Simulation summary

## Ru2GeSi [P4/mmm, No. 123]
r2SCAN results
density of states within about 0.2 eV of the Fermi energy: 0.152 states/eV per atom

## Zr2WTiSi4 [Pm]
LDA results
density of states within about 0.2 eV of the Fermi energy: 0.522 states/eV per atom

## ReSeTe, isolated sheet
PBEsol results
density of states within about 0.2 eV of the Fermi energy: 0.863 states/eV per atom

## Ni2Pd2GeSi3 [Pm, No. 6], (010) plane strained biaxially by -2.4%
r2SCAN results
density of states within about 0.2 eV of the Fermi energy: 0.250 states/eV per atom

## TiHf [R-3m, No. 166]
PBEsol results
density of states within about 0.2 eV of the Fermi energy: 1.620 states/eV per atom
avg. Fermi velocity v_F: 3.782 10⁵ m/s
relative energy E_rel (reference: C2 structure): 93.93 meV per atom

## AlNdGe [I41md, No. 109], (001) plane strained biaxially by -1.2%
LDA results
density of states within about 0.2 eV of the Fermi energy: 3.975 states/eV per atom
spin polarization P close to the Fermi level: 91.17 %
largest atomic spin magnetic moment: 3.070 μB
strain energy: 2.256 meV per atom
mean in-plane stress (negative in compression): -1.687 GPa
experiment: unstrained AlNdGe (noncentrosymmetric tetragonal I4_1md, I41md): ordered moment = 3 μB (single crystal, for Nd, 1.5 K, neutron diffraction refinement)

## SnGe9 [R3m, No. 160], uniaxial [1-100] strain of -3.6%
PBE results
remark: doubtful: the k-mesh, or the interpolation on it, may be too coarse
density of states within about 0.2 eV of the Fermi energy: 0.056 states/eV per atom

## rock-salt VC [Fm-3m, No. 225]
PBEsol results
density of states within about 0.2 eV of the Fermi energy: 0.541 states/eV per atom
avg. Fermi velocity v_F: 4.845 10⁵ m/s

## CoFeBaAs2 [I-4m2, No. 119], (001) plane strained biaxially by -1%
PBE results
density of states within about 0.2 eV of the Fermi energy: 0.560 states/eV per atom
strain energy: 1.887 meV per atom
mean in-plane stress (negative in compression): -1.475 GPa

## MoRu [P3m1, No. 156]
LDA results
density of states within about 0.2 eV of the Fermi energy: 0.902 states/eV per atom

## MnCoTe2 [Pmma], -3% biaxial strain in the (001) plane
WC results
density of states within about 0.2 eV of the Fermi energy: 0.796 states/eV per atom
spin polarization P close to the Fermi level: -1.56 %
largest atomic spin magnetic moment: 2.221 μB

## Co2RuSi6 [P-3m1, No. 164]
r2SCAN results
density of states within about 0.2 eV of the Fermi energy: 0.340 states/eV per atom

## GaTh [Cmcm, No. 63]
r2SCAN results
density of states within about 0.2 eV of the Fermi energy: 0.838 states/eV per atom
avg. Fermi velocity v_F: 3.947 10⁵ m/s
G_Hill: 47.12 GPa
VRH Young's modulus: 118.3 GPa
Voigt-Reuss-Hill Poisson ratio ν_VRH: 0.255
longitudinal sound speed in the polycrystalline material: 3.837 km/s

## ZrMoN2 [R-3m], +4.5% uniaxial strain along [1-100]
PBE results
density of states within about 0.2 eV of the Fermi energy: 0.629 states/eV per atom
avg. Fermi velocity v_F: 3.699 10⁵ m/s
strain energy: 13.60 meV per atom
uniaxial normal stress (compression negative): 7.371 GPa

## PdPtSi2 [Pmn21, No. 31], at p = 12 GPa
r2SCAN results
density of states within about 0.2 eV of the Fermi energy: 0.213 states/eV per atom

## Ge3SiC2 [P3m1, No. 156], at p = 4 GPa
r2SCAN results
density of states within about 0.2 eV of the Fermi energy: 0.189 states/eV per atom

## Co3Fe3Si2 [R3m, No. 160], -4.5% (0001) biaxial strain, out-of-plane dimension fixed
PBEsol results
remark: doubtful
density of states within about 0.2 eV of the Fermi energy: 0.605 states/eV per atom
spin polarization P close to the Fermi level: -26.25 %

## CrMnP2 [P-3m1], on the lattice of CrMnAs2
PBE results
density of states within about 0.2 eV of the Fermi energy: 0.639 states/eV per atom
avg. Fermi velocity v_F: 3.571 10⁵ m/s
spin polarization P close to the Fermi level: 14.66 %
largest atomic spin magnetic moment: 2.948 μB

## B27 TiSi
PBE results
density of states within about 0.2 eV of the Fermi energy: 0.309 states/eV per atom

## NbTaSi2 [Immm]
PBEsol results
density of states within about 0.2 eV of the Fermi energy: 0.468 states/eV per atom
avg. Fermi velocity v_F: 7.523 10⁵ m/s

## α-Ta2C [P-3m1, No. 164], (0001) plane strained biaxially by +1%
PBE results
density of states within about 0.2 eV of the Fermi energy: 0.246 states/eV per atom
strain energy: 4.801 meV per atom
mean in-plane stress (negative in compression): 5.469 GPa

## SnSSe [P-6m2], on the lattice of WSSe
revPBE results
density of states within about 0.2 eV of the Fermi energy: 0.461 states/eV per atom

## Fe4SeTe3 [P4mm, No. 99]
PBE+D3(BJ) results
density of states within about 0.2 eV of the Fermi energy: 0.653 states/eV per atom
spin polarization P close to the Fermi level: 22.66 %
largest atomic spin magnetic moment: 1.970 μB

## MoWP2Br2 [P-6m2, No. 187], at p = 0.5 GPa
optB88-vdW results
density of states within about 0.2 eV of the Fermi energy: 0.988 states/eV per atom

## InPt2P [Pmn21, No. 31]
PBEsol results
density of states within about 0.2 eV of the Fermi energy: 0.311 states/eV per atom

## NbSe2, isolated sheet, both in-plane lattice constants changed by -1.2%
PBEsol results
density of states within about 0.2 eV of the Fermi energy: 0.890 states/eV per atom
strain energy: 3.914 meV per atom
mean in-plane 2D stress (positive = tensile): -1.577 N/m

## MnGeSe3 [R3, No. 146]
r2SCAN results
remark: not the ground state
density of states within about 0.2 eV of the Fermi energy: 0.646 states/eV per atom
largest atomic spin magnetic moment: 3.771 μB

## CoPdOS [R3m, No. 160], (11-20) plane strained biaxially by -2%
PBE results
remark: doubtful
density of states within about 0.2 eV of the Fermi energy: 0.336 states/eV per atom

## TaAlCSi [R3m, No. 160]
PBEsol results
density of states within about 0.2 eV of the Fermi energy: 0.260 states/eV per atom
avg. Fermi velocity v_F: 6.432 10⁵ m/s

## Sn4Pd3Au [C2/m, No. 12]
revTPSS results
density of states within about 0.2 eV of the Fermi energy: 0.443 states/eV per atom

## Nb3Ti2CN4 [Immm, No. 71], (010) plane strained biaxially by +2.4%
PBEsol results
density of states within about 0.2 eV of the Fermi energy: 0.424 states/eV per atom
mean in-plane stress (negative in compression): 14.10 GPa

## FeNi [R-3m, No. 166]
PBEsol results
density of states within about 0.2 eV of the Fermi energy: 0.981 states/eV per atom
avg. Fermi velocity v_F: 3.432 10⁵ m/s
spin polarization P close to the Fermi level: -31.79 %
largest atomic spin magnetic moment: 2.253 μB
experiment: FeNi (alloy, Fm-3m): ordered moment = 2.6 μB (for Fe, neutron diffuse scattering)